Computed values

cesium silver bismuth chloride double perovskite (#225), at p = 2 GPa by GGA-PBEsol -> volume 28.7 Å³/atom [lab value: Cs2AgBiCl6 (Fm-3m) at ambient pressure: volume = 31.43 Å³/atom (293 K, diffraction)]
B3 aluminum arsenide, uniaxially strained by -2% along [111] by GGA-PBEsol -> volume 22.7 Å³/atom [lab value: unstrained AlAs (F-43m): volume = 22.67 Å³/atom (diffraction)]
wurtzite cadmium telluride (#186), at p = 1.5 GPa by GGA-PBEsol -> volume 33.1 Å³/atom [lab value: CdTe (F-43m) at ambient pressure: volume = 34.01 Å³/atom (diffraction)]
Li8SnO6 (R-3) by LDA -> volume 8.6 Å³/atom [lab value: volume = 8.77 Å³/atom (diffraction)]
zincblende gallium arsenide (#216) by GGA-PBEsol -> volume 22.7 Å³/atom [lab value: volume = 22.59 Å³/atom (diffraction)]
beta-copper(I) iodide (#186) by GFN1-xTB (tight binding) -> volume 29.7 Å³/atom [lab value: volume = 28.51 Å³/atom (diffraction)]
c-boron phosphide, (111) biaxial strain, ε = -1.5% by GFN1-xTB (tight binding) -> volume 11.7 Å³/atom [lab value: unstrained BP (F-43m): volume = 11.68 Å³/atom (diffraction)]
B1 tantalum carbide by vdW-DF-cx -> volume 11.0 Å³/atom [lab value: volume = 11.04 Å³/atom (diffraction)]
bcc lithium by MEAM (force field) -> volume 22.0 Å³/atom [lab value: volume = 21.63 Å³/atom (293 K, diffraction)]
CoSbS (P213) by PET-OMAD-S (machine-learned potential) -> volume 15.9 Å³/atom [lab value: CoSbS (Pmn21): volume = 17.15 Å³/atom (diffraction)]
magnesium metagermanate ilmenite, at p = 4 GPa by PET-OMAD-S (machine-learned potential) -> volume 9.6 Å³/atom [lab value: MgGeO3 (R-3) at ambient pressure: volume = 9.67 Å³/atom (diffraction)]
elpasolite K2NaInF6 by GGA-PBEsol -> volume 15.8 Å³/atom